zinc-blende beryllium selenide (F-43m)
functional: PBEsol
remark: without LO-TO splitting
highest zone-center phonon frequency: 510 cm⁻¹
experiment: BeSe (F-43m): highest zone-centre phonon = 501 cm⁻¹ (film, Raman scattering)